DFT results

r2SCAN+rVV10 run on CoMn3Si2V2 (space group R3m), (11-20) surface, 9.9 Å film (remark: doubtful) finished: electronic density of states near the Fermi level (within about 0.2 eV) = 0.404 states/eV per atom, spin polarization around the Fermi energy = -57.74 %, largest local spin magnetic moment μ_spin = 3.441 μB
r2SCAN-L run on BaMnS2O8 (space group P321) finished: largest local spin magnetic moment μ_spin = 4.583 μB
PBEsol run on chalcopyrite copper aluminum diselenide, Te_Al defect, 10% Te finished: net μ_spin per cell = 1 μB, largest local spin magnetic moment μ_spin = 0.222 μB
optB88-vdW run on CuO8P2Sr2 (space group C2/m), (001) surface, 6.3 Å film (remark: not the ground state) finished: magnetic moment per atom = 0.1 μB per atom
rVV10 run on HfSeTe (space group C2/m), sheet, 2 layers finished: cleaving energy = 0.4 J m-2
r2SCAN run on Cu2RhTa (space group I-4m2) finished: lattice parameter along the a axis = 3.761 Å, c = 7.662 Å
LDA run on LaP2Sc (space group R-3m) finished: electronic density of states near the Fermi level (within about 0.2 eV) = 0.149 states/eV per atom
BLYP run on Ag3SbS2Se2 (space group C2) finished: calculated largest energy gap near the Fermi level = 0.837 eV, calculated highest occupied to lowest unoccupied eigenvalue gap = 0.068 eV
optPBE-vdW run on Pd2AuSn4 (space group R-3m), (10-11) surface, 11.2 Å film (remark: doubtful) finished: work function φ = 4.4 eV
HSE06 run on Cu8La3Zn (space group P3m1), neutral Vac_La defect (next to 12 Cu, 1 La and 3 Zn), 36-atom cell finished: electronic density of states near the Fermi level (within about 0.4 eV) = 0.429 states/eV per atom
PBEsol run on AuNi4S8 (space group F-43m), Fe_Au defect, 1 in 4 finished: energy of substitution = -1.6 eV
optPBE-vdW run on In2LaNi9 (space group P4/mbm), (100) surface, 12.3 Å film (remark: doubtful: it includes the strain energy of another functional's geometry) finished: surface energy σ = 1.7 J m-2
r2SCAN run on ordered ZrCuGe0.5Si0.5Sb (space group P-4m2) finished: electronic density of states near the Fermi level (within about 0.4 eV) = 0.222 states/eV per atom
r2SCAN run on P3SSe4Y8 (space group R-3m), neutral Se_i defect, 32-atom cell, from the pure elements finished: formation enthalpy = 2.4 eV
MACE-MPA-0 (machine-learned potential) run on Be3Zn2CdSe3Te3 (space group P31m) finished: transverse sound velocity vt of the polycrystalline aggregate = 2.371 km s⁻¹, θD from elastic constants = 271.9 K
rev-vdW-DF2 run on Mo2N4RuTi (space group P-3m1), F_N defect (next to 3 Mo and 3 Ru), 1 in 16 finished: electronic density of states near the Fermi level (within about 0.4 eV) = 0.540 states/eV per atom
r2SCAN-L run on rhombohedral perovskite potassium niobate, Mn_Nb defect, 1 in 7 (remark: doubtful: it includes the strain energy of another functional's geometry) finished: energy of substitution = 5.8 eV
MEAM (force field) run on Co3Fe4 (space group R-3m) finished: atomic volume = 12 A^3/atom
WC run on Cd2MgS3 (space group P3m1), neutral Vac_S defect (next to 4 Cd), 24-atom cell, from the pure elements (remark: doubtful: it includes the strain energy of another functional's geometry) finished: formation enthalpy = 3.0 eV
v2-sregTM run on C3HfN3Ti5 (space group P4mm), neutral Vac_Hf defect, 48-atom cell finished: electronic density of states near the Fermi level (within about 0.4 eV) = 0.272 states/eV per atom
GW (G0W0 from r2SCAN) run on Föppl-structure lithium peroxide finished: calculated band gap Eg = 5.8 eV [experimental value: optical gap = 3.0 eV (powder, 295 K, UV/Vis diffuse reflectance)]
rVV10 run on C2MnO6 (space group R-3), sheet, 2 layers finished: magnetic moment per atom = 0.3 μB per atom
r2SCAN run on CaPdSn2 (space group Cmcm) finished: electronic density of states near the Fermi level (within about 0.4 eV) = 0.331 states/eV per atom
MACE-MPA-0+D3(BJ) (machine-learned potential) run on As2GaInORb2 (space group Cm) finished: G_Hill = 17.42 GPa, Young's modulus (Voigt–Reuss–Hill average) = 44.57 GPa, maximum zone-centre phonon frequency ω_max of the modelled cell = 586.4 cm^-1, energy relative to the composition-weighted average of Rb2In2As2O and Rb2Ga2As2O in their C2/m forms = -0.858 meV atom⁻¹, Voigt-Reuss-Hill Poisson ratio ν_VRH = 0.280, longitudinal sound speed in the polycrystalline material = 3.413 km s⁻¹
r2SCAN run on AlCuIrTi (space group F-43m), neutral Vac_Cu defect, 32-atom cell, from the pure elements finished: formation enthalpy = 0.3 eV
optB88-vdW run on Pd12Sn3Ti (space group P4/mmm), neutral Pd_Sn defect (site 2 of 2), 32-atom cell finished: electronic density of states near the Fermi level (within about 0.4 eV) = 0.583 states/eV per atom
MACE-MPA-0 (machine-learned potential) run on Au4MgTi (space group Cmmm) finished: atomic volume = 17 A^3/atom
r2SCAN run on Ti2NbVO8 (space group Imm2) finished: lattice parameter along the a axis = 6.511 Å, b = 6.582 Å, c = 6.018 Å, mass density = 4.733 g cm⁻³, mean nearest-neighbour (NN) spacing = 1.918 Å, shortest interatomic distance = 1.887 Å
BEEF-vdW run on Co7Ta (space group Fm-3m), Hf_Ta defect, 1 in 4 (remark: doubtful: it includes the strain energy of another functional's geometry) finished: energy of substitution = -0.1 eV
HSE06 run on α-gallium(III) oxide (space group R-3c), B_Ga defect, 1 in 16 finished: calculated largest energy gap near the Fermi level = 4.518 eV, calculated highest occupied to lowest unoccupied eigenvalue gap = 4.518 eV [experimental value: undoped Ga2O3 (α, corundum, R-3c): band gap = 5.1 eV]
HISS run on LaTi2Ir2 (space group I4/mmm), neutral Ti interstitial, 25-atom cell finished: electronic density of states near the Fermi level (within about 0.4 eV) = 0.590 states/eV per atom
r2SCAN run on Mg2Si (magnesium silicide) (space group Fm-3m), Lu_Mg defect, 1 in 32 finished: calculated largest energy gap near the Fermi level = 0.555 eV, calculated highest occupied to lowest unoccupied eigenvalue gap = 0.000 eV [experimental value: undoped Mg2Si (Fm-3m): band gap = 0.77 eV (extrapolated to 0 K)]